Computed values

## CsH2PO4 (cesium dihydrogen phosphate) (P21/m, #11)
r²SCAN+D4 results
shear modulus (isotropic average): 11.2 GPa
Young's modulus of a randomly oriented polycrystal: 29.2 GPa
Poisson's ratio of a randomly oriented polycrystal: 0.308
C11: 85.8 GPa
C12: 14.6 GPa
C13: 10.4 GPa

## PbF2 (lead fluoride) (Fm-3m, #225)
PBEsol results
shear modulus (isotropic average): 24.1 GPa
Young's modulus of a randomly oriented polycrystal: 65.3 GPa
Poisson's ratio of a randomly oriented polycrystal: 0.357
C11: 112 GPa
C12: 58.3 GPa
C13: 58.3 GPa
experimental value: shear modulus 22.97 GPa (fluorite, 300 K, Hill average of single-crystal elastic constants, ultrasonic pulse), Young's modulus 60.6 GPa (β), Poisson's ratio 0.333 (fluorite, single crystal, 300 K, Hill average of single-crystal constants, ultrasonic pulse), C11 88.8 GPa (cubic, single crystal, 300 K), C12 47.2 GPa (cubic, single crystal, 300 K)

## C14 TiCr2 (P63/mmc)
r²SCAN+D4 results
shear modulus (isotropic average): 74.9 GPa
Young's modulus of a randomly oriented polycrystal: 201 GPa
Poisson's ratio of a randomly oriented polycrystal: 0.344
C11: 338 GPa
C12: 151 GPa
C13: 160 GPa

## spinel-type potassium tetracyanomercurate
HSE06 results
shear modulus (isotropic average): 3.56 GPa
Young's modulus of a randomly oriented polycrystal: 9.93 GPa
Poisson's ratio of a randomly oriented polycrystal: 0.396
C11: 22.1 GPa
C12: 12.8 GPa
C13: 12.8 GPa

## wurtzite ZnS (P63mc)
r2SCAN results
shear modulus (isotropic average): 35.3 GPa
Young's modulus of a randomly oriented polycrystal: 92.0 GPa
Poisson's ratio of a randomly oriented polycrystal: 0.304
C11: 128 GPa
C12: 58.8 GPa
C13: 44.8 GPa
experimental value: shear modulus 33.3 GPa (single crystal), Young's modulus 87.3 GPa (single crystal), Poisson's ratio 0.31 (single crystal), C11 131.2 GPa, C12 59 GPa (single crystal, ultrasonic), C13 50.9 GPa

## sylvanite (AgAuTe4)
optB88-vdW results
shear modulus (isotropic average): 19.5 GPa
Young's modulus of a randomly oriented polycrystal: 49.2 GPa
Poisson's ratio of a randomly oriented polycrystal: 0.263
C11: 58.8 GPa
C12: 27.4 GPa
C13: 22.4 GPa

## LiCaAlF6 (P-31c)
MS2 results
shear modulus (isotropic average): 38.4 GPa
Young's modulus of a randomly oriented polycrystal: 98.2 GPa
Poisson's ratio of a randomly oriented polycrystal: 0.278
C11: 123 GPa
C12: 45.2 GPa
C13: 54.0 GPa
experimental value: Young's modulus 110 GPa (single crystal)

## chalcopyrite ZnSnP2 (I-42d)
MS2 results
shear modulus (isotropic average): 41.1 GPa
Young's modulus of a randomly oriented polycrystal: 104 GPa
Poisson's ratio of a randomly oriented polycrystal: 0.262
C11: 108 GPa
C12: 54.5 GPa
C13: 54.4 GPa